According to r2SCAN, against HSE06's band edges, chlorine at an interstitial site in monoclinic Sn<sub>3</sub>GeO<sub>5</sub> in P2<sub>1</sub>, no. 4 has a donor level below the CBM of 1.32 eV, a deepest defect transition level, from the nearer of the VBM and CBM of 1.00 eV and a defect acceptor level above the valence band edge of 1.00 eV.
According to r2SCAN, orthorhombic perovskite SrPbO<sub>3</sub> has a net spin moment of 0.00 μB per atom.
At the r2SCAN+rVV10 level, a neutral vacant selenium site in orthorhombic CdAlSbSe in Pca2<sub>1</sub>, no. 29 shows a change in net magnetic moment per vacancy of 0.00 Bohr magnetons.
At the r2SCAN+D3 level, TiTe5 in Cmcm shows a heat of formation of -0.40 eV atom⁻¹.
At the r2SCAN, at 300 K with vibrations level, rhombohedral NaBiTi<sub>2</sub>O<sub>6</sub> (sodium bismuth titanium oxide) in R3, no. 146 shows an equilibrium volume at 300 K (r2SCAN + phonons) of 11.88 Å^3/atom.
According to r2SCAN, PtTl in P63/mmc has a volume of 21.8 Å^3/atom.
According to r2SCAN, Zr6NiTe2 in P-62m has a shear modulus G of 67 GPa and a Young's modulus E of 169 GPa.
According to G₀W₀@r2SCAN, monoclinic Na<sub>3</sub>InF<sub>6</sub> (sodium indium fluoride) in P2<sub>1</sub>/c, no. 14 has a bandgap calculated with G0W0 of 10.24 eV.
According to r2SCAN+rVV10, the (132) surface of Y3IrO in Cmcm has an E<sub>surf</sub> of 1.27 J/m2.
At the r2SCAN level, B2 ScAg shows a shear modulus G of 34 GPa and a Young's modulus E of 91 GPa.
According to r2SCAN, monoclinic Sc<sub>5</sub>ZrC<sub>4</sub> (scandium zirconium carbide) in C2/m, no. 12 has a heat of formation of -0.63 eV atom⁻¹.
According to r2SCANh, monoclinic La<sub>11</sub>In<sub>8</sub>Ga<sub>12</sub>VO<sub>48</sub> in C2, no. 5 has a theoretical band gap of 3.09 eV.
According to r2SCAN, a neutral vacant oxygen site in rhombohedral Ag<sub>3</sub>BO<sub>3</sub> in R-3c, no. 167 has a change in net magnetic moment per vacancy of 0.00 Bohr magnetons.
According to r2SCAN, bixbyite Sc<sub>2</sub>O<sub>3</sub> has an incompressibility of 182 GPa. In the lab, it shows a bulk modulus of 154 GPa.
According to r2SCAN, MgZn3O4 in Pmn21 has an incompressibility of 144 GPa.
According to r2SCAN, cubic intermetallic Ac<sub>2</sub>ZnIn in Fm-3m, no. 225 has a density of 8.05 g/cc, an energy above the lowest-energy combination of other phases of 40 meV atom⁻¹, an atomisation energy per atom of 3.13 eV atom⁻¹ and a total DOS at the Fermi energy of 0.91 per eV per atom.
According to py-sc-fermi, on r2SCAN's energies with HSE06's band edges, wolframite-type MgWO<sub>4</sub> (put: Na, on: Mg, density: 19, kelvin: 700, level: hse06-edges) has a log₁₀ of the hole density p (cm⁻³) at 700 K of 7.2 and an electron chemical potential at 700 K measured from the top of the valence band of 1.96 eV.
At the r2SCAN+U level, a neutral V vacancy in Ga4V2O9 in C2/m (V-rich) shows a formation energy E<sub>f</sub> of 5.84 eV.
At the r2SCAN level, the (113) facet of orthorhombic Ba<sub>2</sub>YInTe<sub>5</sub> (barium yttrium indium telluride) in Cmc2<sub>1</sub>, no. 36 (remark: may be polar) shows an E<sub>surf</sub> of 0.42 J/m2.
At the DD-r2SCANH with spin-orbit coupling level, lithium aluminum selenide in Pna2₁, #33 shows a theoretical band gap of 4.92 eV. When it is measured, the band gap is 3.6 eV (powder, optical band gap).
At the RPA, on RPBE's structures level, the (001) facet of tetragonal PrMg<sub>6</sub>Si<sub>2</sub> (praseodymium magnesium silicide) in P4/mmm, no. 123 (sites: 1) shows a nitrogen adsorption energy in the random phase approximation of -1.55 eV.
According to PBE0, Ca3HgTi8F40 in Cm has a heat of formation of -3.55 eV atom⁻¹.
At the r2SCAN+rVV10 level, cubic LiBC<sub>4</sub>N<sub>4</sub> in P-43m, no. 215 shows a net spin moment of 0.00 μB per atom.
According to HSE06, tetragonal CuBS<sub>2</sub> in I-42d, no. 122 has a theoretical smallest direct gap of 2.77 eV. When it is measured, the optical gap is 3.61 eV (at an unstated temperature, by diffuse reflectance, on a powder).